Compound & Symmetry & System & Method & Remark & Result & expt. \\
\hline
Sb$_{2}$O$_{3}$ & P-1 & - & HSE06+D3(BJ) & - & calculated minimum vertical band gap 4.246 eV & Sb2O3 (orthorhombic, Pccn): optical gap = 3.3 eV \\
Ag$_{3}$VTe$_{4}$ & P-43m & +1% biaxial strain in the (110) plane & GGA-PBEsol & - & calculated minimum vertical band gap 0.671 eV & - \\
CuAu-ordered Ga$_{0.5}$Al$_{0.5}$N & - & at 6 GPa & HSE & - & calculated minimum vertical band gap 4.410 eV & - \\
rhombohedral KNbO$_{3}$ & R3m & +2% biaxial strain in the (11-20) plane & HSE12s & - & calculated minimum vertical band gap 4.935 eV & - \\
B20 RuGe & - & +1% uniaxial strain along [110] & B3PW91 & doubtful & calculated minimum vertical band gap 1.047 eV & unstrained RuGe (B20 cubic, P213): band gap = 0.15 eV (ceramic, electrical resistivity) \\
GaAlB$_{2}$N$_{4}$ & Cm & - & HSE & - & calculated minimum vertical band gap 5.438 eV & - \\
CdZn5S4Se2 & P3m1 & - & HSE12+SOC & - & calculated minimum vertical band gap 2.711 eV & - \\
LaInSe2 & Pmn21 & - & optB88-vdW & - & calculated minimum vertical band gap 1.288 eV & - \\
Cu$_{2}$ZnIn$_{2}$Se$_{4}$S & Cm & - & HSE12s+SOC & - & calculated minimum vertical band gap 1.224 eV & - \\
cubic Hf$_{3}$N$_{4}$ & - & -3% uniaxial strain along [110] & LDA & - & calculated minimum vertical band gap 0.839 eV & unstrained Hf3N4 (I-43d): band gap = 1.8 eV (at an unstated temperature, by x-ray absorption and emission) \\
Ba$_{3}$Sr$_{3}$As$_{2}$PBr$_{3}$ & Cm & +3.6% biaxial strain in the (010) plane, other dimensions held & r²SCAN & - & calculated minimum vertical band gap 1.754 eV & - \\
K$_{2}$CaCd$_{2}$Te$_{4}$ & C2/m & - & r2SCANh & - & calculated minimum vertical band gap 2.274 eV & - \\
kesterite-type Cu$_{2}$ZnSiS$_{4}$ & - & - & HSE & - & calculated minimum vertical band gap 2.988 eV & Cu2ZnSiS4 (wurtz-stannite, Pmn21): smallest direct gap = 3.39 eV (single crystal, E perpendicular to c, extrapolated to 0 K, piezoreflectance) \\
Rb2Mg2AsSb & P4mm & - & WC & - & calculated minimum vertical band gap 1.034 eV & - \\
GaAl$_{2}$PAs$_{2}$ & I-4m2 & -2% uniaxial strain along [001] & vdW-DF3-opt1 & - & calculated minimum vertical band gap 1.313 eV & - \\
RbKLiP & P63mc & - & HSE & - & calculated minimum vertical band gap 0.751 eV; reciprocal of the direction-averaged inverse hole effective mass 0.941 m₀; shear modulus (VRH average) 5.82 GPa; Hill-averaged Young's modulus 14.42 GPa; elastic stiffness constant C$_{11}$ 32.21 GPa; elastic stiffness constant C$_{12}$ 15.99 GPa & - \\
Ba2Ta2O7 & Imma & - & optB88-vdW & - & calculated minimum vertical band gap 3.283 eV & - \\
Pt2Cu2AsPS4 & Cm & at 8 GPa & r²SCAN & doubtful: the gap is so narrow that the bands may be crossed or inverted & calculated minimum vertical band gap 0.799 eV & - \\
ScIn2AlN4 & Cmmm & - & HSE & - & calculated minimum vertical band gap 2.141 eV & - \\
half-Heusler TiPdGe & - & +1.5% biaxial strain in the (110) plane, other dimensions held & TASK & - & calculated minimum vertical band gap 1.521 eV & - \\
beta-Y$_{2}$Si$_{2}$O$_{7}$ & - & -1% biaxial strain in the (001) plane & optB88-vdW & - & calculated minimum vertical band gap 4.956 eV & - \\
Ba$_{3}$InN$_{3}$ & P6$_{3}$/m & - & HSE & - & calculated minimum vertical band gap 1.194 eV & - \\
rutile GeO2 & P42/mnm & - & HSE & - & calculated minimum vertical band gap 3.780 eV & band gap = 4.68 eV (rutile) \\
ordered Si$_{0.1}$Ge$_{0.9}$ & I-4m2 & +0.8% uniaxial strain along [110] & LDA & - & calculated minimum vertical band gap 0.351 eV & - \\
InScO$_{3}$ & R3c & - & evGW0@PBEsol & - & calculated minimum vertical band gap 4.400 eV & - \\
SICl & P1 & - & HSE06+D3 & - & calculated minimum vertical band gap 2.689 eV & - \\
ordered Sc$_{0.875}$Al$_{0.125}$N & Cmmm & - & HSE & - & calculated minimum vertical band gap 1.168 eV & - \\
Ga5P2As3 & I-4m2 & - & r²SCAN & - & calculated minimum vertical band gap 1.444 eV & GaAs0.6P0.4 (alloy, F-43m): band gap = 1.91 eV (300 K) \\
CaAgRhH$_{6}$ & F-43m & -1.5% uniaxial strain along [001] & vdW-DF2 & - & calculated minimum vertical band gap 3.084 eV & - \\
AlN & R3m & at 5 GPa & HSE & - & calculated minimum vertical band gap 5.814 eV & AlN (F-43m): smallest direct gap = 5.93 eV (film, spectroscopic ellipsometry) \\
TlPF$_{4}$ & C2 & - & HSE & - & calculated minimum vertical band gap 5.347 eV & - \\
ZnSnP2 & P-4m2 & - & vdW-DF3-opt1 & - & calculated minimum vertical band gap 0.480 eV & ZnSnP2 (chalcopyrite, I-42d): band gap = 1.6 eV (direct, approximate value) \\